monoclinic Ag2 In2 Se1 Te3 [Pm, No. 6], Pm order with 50% unlike pairs | r2SCAN+rVV10 (remark: doubtful: it includes the strain energy of another functional's geometry) | energy relative to the ordered C2 structure 65.02 meV atom⁻¹
TaWS4 [Cm], +3.6% uniaxial strain along [100], other dimensions held | PBE+D3(BJ) (remark: doubtful: the average over energy may be far from the value at the Fermi level itself, and can even change the other way) | average DOS within approximately ±0.4 eV of the Fermi level 0.322 states/eV per atom
SnSi4C [P3m1] | MACE-MPA-0 (machine-learned potential) (remark: doubtful: it relaxed to a cell whose proportions differ from the given one's by over 8%) | isotropic shear modulus μ (Hill approximation) 11.41 GPa | Hill Young's modulus EH 32.26 GPa | stiffness matrix element C11 66.41 GPa | stiffness matrix element C12 44.61 GPa | stiffness matrix element C13 78.17 GPa | stiffness matrix element C33 163.1 GPa
cubic O3 Pb1 Ru1 [Pm3̄m, No. 221] | GGA-PBEsol | unit cell dimension a 3.929 angstrom | calculated density 9.753 g/cc | mean distance to the closest neighbouring atom 2.127 angstrom
cubic C7 Ge1 [P4̄3m, No. 215], -0.5% biaxial strain in the (001) plane | GGA-PBE | computed energy band gap 2.29 eV
monoclinic Hf1 O8 Zr3 [C2/m, No. 12] | SevenNet-l3i5 (machine-learned potential) | average volume per atom 13.2 A^3/atom
monoclinic Si7 Ta6 W1 [C2/m, No. 12] | MACE-MPA-0 (machine-learned potential) | average volume per atom 15.7 A^3/atom
CoSb2Te4, sheet | GGA-PBEsol | electron spin polarization in an energy window around EF 51.15 % | largest local spin magnetic moment μ_spin 0.916 Bohr magnetons
hexagonal Ag1 Si3 [P6̄m2, No. 187] | GGA-PBEsol | average volume per atom 15.1 A^3/atom
hexagonal MoP, -2.4% biaxial strain in the (0001) plane | r2SCAN meta-GGA | average volume per atom 14.0 A^3/atom [measured: unstrained MoP (P-6m2): volume = 14.35 Å³/atom (diffraction)]
hexagonal C1 Si1 [P6̄m2, No. 187] | GGA-PBE (remark: doubtful: it includes the strain energy of another functional's geometry) | total-energy difference E − E_R3m 1305 meV atom⁻¹
tetragonal Cl1 P1 Zr1 [P4̄m2, No. 115] | GGA-PBEsol | hole conductivity effective mass (directional harmonic mean) 0.915 m_0
tetragonal Cd5 Se2 Te3 [I4̄m2, No. 119], at 4 GPa | GGA-PBEsol | average volume per atom 29.7 A^3/atom
tetragonal Co3 O9 P2 [I4cm, No. 108] | PBE+U | magnetic moment 0.21 μB/atom
hexagonal Ba1 Ge3 O9 Sn1 [P6̄c2, No. 188], at 16 GPa | GGA-PBEsol | hole conductivity effective mass (directional harmonic mean) 3.123 m_0
Mg4SSeTe2 [P3m1] | GGA-PBE | average volume per atom 29.4 A^3/atom
monoclinic WO₃ [P2₁/c, No. 14], -1% biaxial strain in the (001) plane | HSE06@PBE | computed Eg (direct) 3.013 eV [measured: unstrained WO3 (P21/c): smallest direct gap = 3.5 eV (direct optical gap, photoelectrochemical)]
tetragonal Al4 Cu1 Nb1 Ru1 Ti1 [P4̄m2, No. 115], +1.5% uniaxial strain along [100] | PET-OMAD-S (machine-learned potential) | average volume per atom 14.8 A^3/atom
orthorhombic F4 K1 V1 [Pmmn, No. 59] | r2SCAN meta-GGA | magnetic moment 0.00 μB/atom
Pb3SiC2 [P3m1], at 3 GPa | GGA-PBEsol | average volume per atom 19.8 A^3/atom
hexagonal Bi2 C1 Ca3 Ti1 [P6̄m2, No. 187] | SevenNet-l3i5 (machine-learned potential) | bulk elastic modulus 60 GPa
α-MgCl2 [R-3m] | revPBE+D3 | average volume per atom 22.5 A^3/atom [measured: volume = 21.88 Å³/atom (diffraction)]
cubic Fe1 In1 O3 [Pm3̄m, No. 221] | r2SCAN meta-GGA | magnetic moment 0.70 μB/atom
Si3Ge2Sn [Imm2], -1.2% biaxial strain in the (001) plane | GFN1-xTB (tight binding) | strain energy 2.278 meV atom⁻¹ | ⟨σ∥⟩ (tension positive) -1.263 GPa